Formula; Symmetry; Method; Remark; Calculated band gap [eV]; experiment
BaSi2-type BaGe2; -; r2SCANh; -; 1.19; band gap 1.0 eV (orthorhombic)
K2NaCl3; P-3m1, #164; DFT-HSE06; -; 6.54; -
Cd2OTe; I-42d, #122; r2SCAN+rVV10; -; 0.06; -
X2 phase Y2SiO5; -; DFT-HSE06; -; 6.51; optical gap 6.69 eV (8 K)
SrBi2Mo4O16; C2/c, #15; DFT-HSE06; -; 3.81; -
Mg6GeO8; Fm-3m, #225; DFT-HSE06; -; 6.23; -
Ca2MoO4; Pbca, #61; DFT-HSE06; -; 1.70; -
LiPdH3; Pm-3m, #221; DFT-HSE06; -; 0.00; -
PdSeS; P2_12_12_1, #19; DFT-r2SCAN; -; 0.46; PdSeS (alloy, Pbca): band gap 0.65 eV
RbScTe2; R-3m, #166; DD-RSH-CAM with spin-orbit coupling; -; 1.68; -
Sc2TeSe2; Immm, #71; G0W0 with spin-orbit coupling; -; 1.73; -
holmium gallium garnet (Ho3Ga5O12); -; GW (G₀W₀@r2SCAN); 4f levels left out; 6.04; -
LiNiO2; C2/m, #12; DFT-r2SCAN; -; 0.00; LiNiO2 (R-3m): band gap 0.4 eV (powder)
K2ZnO2; Ibam, #72; DFT-r2SCAN; -; 2.67; -
Gd2Ti2O7; Fd-3m; DFT-HSE06; -; 4.42; band gap 3.5 eV (cubic pyrochlore)
KGeON; Pca2_1, #29; DFT-r2SCAN; -; 3.48; -